With rVV10, we obtain for stage-1 C$_{8}$Rb a volume per atom of 14 Å³ per atom. Experiment gives HoN (Fm-3m) a volume of 14.44 Å³/atom (diffraction). Calculations on B1 HoN with BLYP yield a volume per atom of 15 Å³ per atom.